Within r2SCAN, In$_4$Pd$_2$Mg (#166) is found to have a reflectivity for light of wavelength 450 nm of 67 %, a reflectivity for light of wavelength 550 nm of 67 %, a reflectivity for light of wavelength 633 nm of 80 % and a reflectivity for light of wavelength 650 nm of 81 %.
Within r2SCAN, Sn$_2$Ba$_4$F (#139) is found to have a ħω_p of 2.04 eV, an rms electron group velocity at E$_F$ of 3.41 ×10⁵ m/s, a ρ$_{0λ}$ product of 41.7 ×10⁻¹⁶ Ω m², a plasma frequency along the direction where it is lowest of 1.59 eV, a highest plasma frequency ω$_p$ in any direction of 2.24 eV and a resistivity scaling figure of merit ρλ for the best axis of 35.6 ×10⁻¹⁶ Ω m².
Within HSE06, ordered BaZr$_{0.5}$Ti$_{0.5}$O$_3$ (#225) is found to have a calculated energy band gap of 3.87 eV. In experiments on BaZr0.5Ti0.5O3 (alloy, Pm-3m), the band gap is 3.3 eV (diffuse reflectance).
Within HSE06, dipotassium monosulfide (#225) is found to have a calculated energy band gap of 3.36 eV.
Within r2SCAN, SrAgZnSn2 (I-4m2) is found to have a number of electrons in occupied 5p states per Sn atom of 3.6 and a DOS-weighted average of E − E$_F$ over occupied Sn 5p states of -2.68 eV.
BiSb$_3$ (#25) was studied in r2SCAN+rVV10, where its density of states at the Fermi energy equals 0.069 per eV per atom.
Ti$_8$O$_2$N$_3$ (#12) was studied in r2SCAN, where its mean atomic volume equals 11.4 Å^3/atom.
Within r2SCAN+U, Al$_3$FeNa$_4$O$_8$ (#1) is found to have a calculated minimum direct energy gap of 4.08 eV.